Simulation summary

- Na₂CoF₄ in Fd3̄m, #227: r2SCAN+U calculated band gap 4.17 eV
- Co₂FeSbO₆ in R3, #146: r2SCAN+U calculated band gap 2.00 eV
- monoclinic strontium zinc tungstate: hybrid DFT (HSE06) calculated band gap 4.60 eV
- LiZrRuSb in F4̄3m, #216: DFT-PBE calculated band gap 1.21 eV
- Cu₃PSe₃S in Pmn2₁, #31: hybrid DFT (HSE06) calculated band gap 1.42 eV
- RbAcW2O8 in I-4: hybrid DFT (HSE06) calculated band gap 5.82 eV
- Mg₃SiO₄F₂ in Pnma, #62: hybrid DFT (HSE06) calculated band gap 7.19 eV
- Ta₅Ge₄ in I4/m, #87: DFT (r2SCAN) calculated band gap 0.00 eV
- Ba₂Pd₂Ge in Fdd2, #43: DFT (r2SCAN) calculated band gap 0.00 eV
- barium calcium carbonate (BaCa(CO₃)₂) in R3m, #160: hybrid DFT (HSE06) calculated band gap 5.97 eV
- Rb₂SnBr₅Cl in Cm, #8: hybrid DFT (HSE06) calculated band gap 2.32 eV
- Lu₃HgC in Pm3̄m, #221: DFT (r2SCAN) calculated band gap 0.00 eV
- PbCr₂Se₄ in P2/m, #10: DFT (r2SCAN) calculated band gap 0.00 eV
- K₂Sr₂NF₃ in R3̄m, #166, start: HSE06: GW (G0W0 from HSE06) calculated band gap 3.44 eV
- KIF in I4/mmm, #139: hybrid DFT (HSE06) calculated band gap 1.99 eV
- La₂Co₂O₅ in Ima2, #46: hybrid DFT (HSE06) calculated band gap 3.36 eV
- niobium oxide triiodide (NbOI₃) in C2, #5: hybrid DFT (HSE06) calculated band gap 1.53 eV
- thorium oxydifluoride (ThOF₂) in Pnma, #62: r2SCANh calculated band gap 6.57 eV
- LiCaAs in Pnma, #62: an optimally tuned hybrid with spin-orbit coupling calculated band gap 2.02 eV
- SrLaFe₂O₆ in Cm, #8: r2SCAN+U calculated band gap 0.07 eV
- spinel HgAl₂Se₄: hybrid DFT (HSE06) calculated band gap 1.44 eV
- vacancy-ordered double perovskite rubidium hexachloropalladate in Fm3̄m, #225: hybrid DFT (HSE06) calculated band gap 2.27 eV
- rubidium tetrachloroaurate (RbAuCl₄) in C2/c, #15: hybrid DFT (HSE06) calculated band gap 3.18 eV [measured: optical gap = 2.37 eV (layered ABX4 type, monoclinic, powder absorption spectroscopy)]
- Cs₂ZnSiTe₄ in C222, #21: hybrid DFT (HSE06) calculated band gap 1.20 eV